DFT results

At the r2SCAN level, CsCdSb (P4/nmm) shows a mean atomic volume of 37 Å^3/atom.
According to PBEsol, cubic H$_{48}$Ni$_{13}$Sr$_{16}$ (Fm-3m, no. 225) has a density ρ of 4.75 g/cc, an energy above the convex hull of competing phases of 1 meV per atom and a density of states at the Fermi energy of 0.20 per eV per atom.
According to perturbation theory (r²SCAN), Al5C3N (P63/mmc) has a high-frequency dielectric constant used as input to AMSET of 6.5.
According to HSE06, rutile-type zirconia (P4$_2$/mnm, no. 136) has a mean atomic volume of 13 Å^3/atom. When ZrO2 (P21/c) is measured, the volume is 11.73 Å³/atom (298 K, diffraction).
At the PBEsol level, the hexagonal Be$_3$V$_2$Zn (0001) surface (P6$_3$/mmc, no. 194) shows a surface energy σ of 2.8 J/m2.
At the r2SCAN level, SmTiN2 (Pmmn) shows a compression modulus of 188 GPa.
According to r2SCAN, the cubic Ga$_7$Pt$_3$ (211) surface (Im-3m, no. 229) has an electron work function of 4.3 eV.
According to r2SCAN, hexagonal Cu$_3$Ge (copper germanide) (P6$_3$/mmc, no. 194) has an enthalpy of formation of 0.0 eV atom⁻¹.
According to r²SCAN+rVV10, the (0001) surface of Sr3Sn4S5 (R-3m) has a surface energy σ of 0.6 J/m2.
According to r²SCAN+rVV10, cubic In$_{20}$O$_{32}$SnZn$_3$ (P-43m, no. 215) has a compression modulus of 150 GPa.
According to HSE06, tetragonal H$_2$MgO$_2$Sr$_2$ (I4/mmm, no. 139) has a theoretical energy gap of 4.3 eV.
According to r²SCAN+U, rhombohedral lanthanum chromite has a magnetic moment of 0.0 μ_B/atom.